DFT results

## InGaO2 in P3m1
rVV10 results
volume per atom: 15.3 Å³ per atom

## RbKLaYO4 in P2/m
SevenNet-0 (machine-learned potential) results
volume per atom: 18.3 Å³ per atom

## ordered GaTe0.5Se0.5 in P-6m2
rVV10 results
volume per atom: 28.5 Å³ per atom

## AlN in P42/mnm
PET-OMat-S+D3(BJ) (machine-learned potential) results
volume per atom: 10.8 Å³ per atom
experiment: AlN (P63mc): volume = 10.43 Å³/atom (diffraction)